DFT results

1. NaBe4P3 [P4/mmm]: r2SCAN+rVV10 (remark: without LO-TO splitting) highest zone-center phonon 632 cm⁻¹
2. RbNa5B6O12 [C2]: r²SCAN (remark: without LO-TO splitting) highest zone-center phonon 1573 cm⁻¹
3. half-Heusler LiMgBi [F-43m]: r2SCAN+rVV10 (remark: without LO-TO splitting) highest zone-center phonon 267 cm⁻¹
4. CaTiN2 [P4/nmm]: r²SCAN (remark: without LO-TO splitting) highest zone-center phonon 847 cm⁻¹
5. LuCuTe2 [P2/m]: r2SCAN+rVV10 (remark: without LO-TO splitting) highest zone-center phonon 176 cm⁻¹
6. alpha-quartz GeO2 [P3121]: r²SCAN (remark: without LO-TO splitting) highest zone-center phonon 944 cm⁻¹; vs measured: highest zone-centre phonon 960 cm⁻¹ (Raman)
7. Ba2GeSb4S10 [P4_2/mbc]: r2SCAN+rVV10 (remark: without LO-TO splitting) highest zone-center phonon 402 cm⁻¹
8. Na2ThP2 [P-3m1]: r2SCAN+rVV10 (remark: without LO-TO splitting) highest zone-center phonon 270 cm⁻¹
9. Ra2AuSb [Fm-3m]: r²SCAN (remark: without LO-TO splitting) highest zone-center phonon 91 cm⁻¹
10. columbite TiO2: r2SCAN+rVV10 (remark: without LO-TO splitting) highest zone-center phonon 828 cm⁻¹; vs measured: TiO2 (P42/mnm): highest zone-centre phonon 828 cm⁻¹ (300 K, polarised Raman)
11. Ba2CdAs2 [Cmc21]: r2SCAN+rVV10 (remark: without LO-TO splitting) highest zone-center phonon 165 cm⁻¹
12. LiHgB3O6 [P2_1/c]: HSE06 (remark: without LO-TO splitting) highest zone-center phonon 1580 cm⁻¹
13. LiHfNSe [Pmmn]: r2SCAN+rVV10 (remark: without LO-TO splitting) highest zone-center phonon 672 cm⁻¹
14. Tl2Hg3SeS3 [Cc]: r2SCAN+rVV10 (remark: without LO-TO splitting) highest zone-center phonon 342 cm⁻¹
15. LiMgBN2 [I-4m2]: HSE06 (remark: without LO-TO splitting) highest zone-center phonon 1738 cm⁻¹
16. ScNb3WSe8 [P6_3/mmc]: r²SCAN (remark: without LO-TO splitting) highest zone-center phonon 325 cm⁻¹
17. LiPbInSe3 [Cmcm]: r2SCAN+rVV10 (remark: without LO-TO splitting) highest zone-center phonon 378 cm⁻¹
18. beta-Li3PO4 [Pmn2_1]: r2SCAN+rVV10 (remark: without LO-TO splitting) highest zone-center phonon 1056 cm⁻¹; vs measured: highest zone-centre phonon 1093 cm⁻¹ (powder, infrared absorption)
19. BaTaVO6 [Pc]: r²SCAN (remark: without LO-TO splitting) highest zone-center phonon 876 cm⁻¹
20. Cs2SnO3 [Cmcm]: r²SCAN (remark: without LO-TO splitting) highest zone-center phonon 655 cm⁻¹
21. LiAsSe2 [Cc]: r2SCAN+rVV10 (remark: without LO-TO splitting) highest zone-center phonon 281 cm⁻¹
22. NbP5O15 [C2]: r²SCAN (remark: without LO-TO splitting) highest zone-center phonon 1367 cm⁻¹
23. Sr2AgBiS4 [Cmmm]: r²SCAN (remark: without LO-TO splitting) highest zone-center phonon 276 cm⁻¹
24. sulvanite-type Cu3NbSe4: HSE06 (remark: without LO-TO splitting) highest zone-center phonon 322 cm⁻¹
25. TaO2(ClO2) [C2/m]: r2SCAN+rVV10 (remark: without LO-TO splitting) highest zone-center phonon 998 cm⁻¹
26. KB5C [P4/nmm]: r²SCAN (remark: without LO-TO splitting) highest zone-center phonon 1259 cm⁻¹
27. HoCuSnCl6 [R3]: PBEsol (remark: without LO-TO splitting) highest zone-center phonon 289 cm⁻¹
28. rhombohedral perovskite CsGeCl3: r2SCAN+rVV10 (remark: without LO-TO splitting) highest zone-center phonon 228 cm⁻¹; vs measured: highest zone-centre phonon 237 cm⁻¹ (powder, unpolarised Raman)
29. La2(CN2)NCl [Cmmm]: r²SCAN (remark: without LO-TO splitting) highest zone-center phonon 2091 cm⁻¹
30. NaLi(NO3)2 [P2_1/c]: r²SCAN (remark: without LO-TO splitting) highest zone-center phonon 1481 cm⁻¹
31. Pb3Po2Se [P-3m1]: r2SCAN+rVV10 (remark: without LO-TO splitting) highest zone-center phonon 122 cm⁻¹
32. KScTe2 [R-3m]: r²SCAN (remark: without LO-TO splitting) highest zone-center phonon 239 cm⁻¹